* CdSiO3 [R-3]: DFT (LDA) average volume per atom 10 Å³/atom; vs experimental value: CdSiO3 (P21/c): volume 12.62 Å³/atom (293 K, diffraction)
* Rb2HgSe [Fm-3m]: DFT-HSE06 average volume per atom 36 Å³/atom
* cobalt gallium germanide Co2GaGe [Fm-3m], (001) biaxial strain, ε = +4.5%: DFT-HSE06 average volume per atom 13 Å³/atom
* SrMg2Bi2 [P-3m1]: DFT (LDA) average volume per atom 31 Å³/atom